Computed values

crystal; symmetry; case; theory; remark; result; experiment
Al2O5W; P2_1/c, #14; -; hybrid DFT (HSE06); -; ΔH_f -2.63 eV/atom; -
As8CdSi4Zn3; P-4, #81; light: 638, lifetime: 1, gap: HSE06, bands: semilocal, shift: 0.16; a photovoltaic cell's simulation (drift-diffusion from r2SCAN and HSE06, with an input set by hand); with an input set by hand; "power conversion efficiency under 638 nm laser illumination 45.6 %; V_oc under 638 nm laser irradiation 1.38 V; zero-bias spectral responsivity (SR) at a laser wavelength of 638 nm 447 mA/W; FF under 638 nm laser irradiation 74 %"; -
S2SeTh3; Immm, #71; -; the RPA on the bulk modulus (on r2SCAN's orbitals); -; B_0 (RPA) 122 GPa; -
Cu3Sb4Ti3; P-3m1, #164; -; r2SCAN+rVV10; -; volume 18.9 Å^3/atom; -
Cr7Ge; Im-3m, #229; -; DFT (r2SCAN); -; "density 6.85 g/cc; ΔE vs. competing phases 27 meV/atom; atomization energy per atom 3.51 eV/atom; density of states at the Fermi energy 0.44 per eV per atom"; -
C2CeTa; R-3m, #166; -; DFT (r2SCAN); -; ΔH_f -0.54 eV/atom; -
CuFeO5V; Pnma, #62; -; DFT (r2SCAN); -; magnetization M 0.00 μB per atom; -
O4RuTi; P2/c, #13; -; DFT (r2SCAN); -; "density 5.06 g/cc; ΔE vs. competing phases 156 meV/atom; atomization energy per atom 5.83 eV/atom"; -
O24SiTc7; Pm-3m, #221; -; DFT (r2SCAN); -; magnetization M 0.00 μB per atom; -
Ca3Mn2Ni4As6; I4/mmm; -; DFT (r2SCAN); -; "shear elastic modulus 19 GPa; Young's modulus 53 GPa"; -
Cl4Mn3Te2 (010); Pnnm, #58; -; r2SCAN+rVV10; -; surface energy γ 0.25 J m-2; -
Ca3WInAs5; P63/m; -; DFT (r2SCAN); -; ΔH_f -0.61 eV/atom; -
BHf4Ni; C2/m, #12; -; DFT (r2SCAN); -; magnetization M 0.00 μB per atom; -
CaMnIrO6; P-31c; -; DFT (r2SCAN); -; magnetization M 0.00 μB per atom; -
Ga7GeNi8; R3, #146; -; DFT (r2SCAN); -; magnetization M 0.00 μB per atom; -
CuCoVO4; R3; -; r2SCAN+U+rVV10; the magnetic order is undecided; "maximum on-site magnetic moment 2.47 μ_B; saturation magnetic polarisation J_s 0.00 T; energy advantage of parallel spin alignment over the best alternative arrangement -2 meV per magnetic atom"; -
BaCa2CuFe2O7; P4/mmm, #123; -; r2SCAN+U; -; "density 5.20 g/cc; ΔE vs. competing phases 11 meV/atom"; -
LiMn2F9; P321; -; DFT (r2SCAN); -; ΔH_f -2.73 eV/atom; -
Bi2CuInO6; P-1; -; r2SCAN+rVV10; -; calculated band gap 0.84 eV; -
CaZrO3; Cmcm; -; DFT (r2SCAN); -; volume 12.6 Å^3/atom; CaZrO3 (Pm-3m): volume 12.99 Å³/atom (diffraction)
Cu3Mn3O8; P4_32_12, #96; -; r2SCAN+rVV10; -; ΔH_f -1.58 eV/atom; -
CGaTi6; R-3, #148; -; PBEsol+DMFT at 600 K with a fixed double counting, paramagnetic; -; "DMFT bandgap E_g in the PM phase 0.0 eV; m*/m_band (DMFT) 1.21; linear specific-heat coefficient γ (DMFT, per f.u.) 25.5 mJ/(mol K²); maximum DMFT instantaneous local moment √⟨m_z²⟩ 1.64 μ_B; max. long-lived local moment m_z (DMFT, PM phase) 0.16 μ_B"; -
Cu3O5Sr2; Immm, #71; -; r2SCAN+U; -; magnetization M 0.00 μB per atom; -
Ge2Po5Sb2; P-3m1, #164; -; r2SCAN+D4; -; "density 8.27 g/cc; ΔE vs. competing phases 54 meV/atom; density of states at the Fermi energy 0.00 per eV per atom"; -
CuHg2Pd2Pt; P4mm, #99; -; DFT (r2SCAN); -; "shear elastic modulus 42 GPa; Young's modulus 115 GPa"; -
Cr2HfGeSe6; Fdd2; -; DFT (r2SCAN); -; ΔH_f -0.87 eV/atom; -
HfTiTa4Nb4Se16; P3m1; -; optB88-vdW; the magnetic order is undecided; "maximum on-site magnetic moment 0.31 μ_B; saturation magnetic polarisation J_s 0.00 T; modulus of the electron spin polarization P(E_F) 68 %; energy advantage of parallel spin alignment over the best alternative arrangement 0.0 meV per magnetic atom"; -
B4Cr2V; Immm, #71; -; DFT (r2SCAN); -; ΔH_f -0.58 eV/atom; -
SiAs2Se7; P21/c; -; r2SCAN+rVV10; -; volume 27.4 Å^3/atom; -
CoFe; R-3m, #166; -; DFT (r2SCAN); -; "maximum on-site magnetic moment 2.99 μ_B; saturation magnetic polarisation J_s 2.38 T; modulus of the electron spin polarization P(E_F) 57 %; energy advantage of parallel spin alignment over the best alternative arrangement 225 meV per magnetic atom"; "Fe0.5Co0.5 (alloy): ordered moment 2.9 μB (for Fe, neutron diffraction); CoFe (bcc, Im-3m): saturation magnetisation 2.45 T (300 K)"
NiSe6SnY2; Pmc2_1, #26; -; r2SCAN+rVV10; -; ΔH_f -1.18 eV/atom; -
Fe6TaZr2; R-3m, #166; u: 6.3, double counting: fixed, bands: r2scan, kelvin: 600; r2SCAN+DMFT at 600 K with U = 6.3 eV and a fixed double counting; -; magnetic-ion PDOS normalized to the total DOS at the poorer DMFT gap edge (0 when the gap is absent or determined by a wide band) 0.00 %; -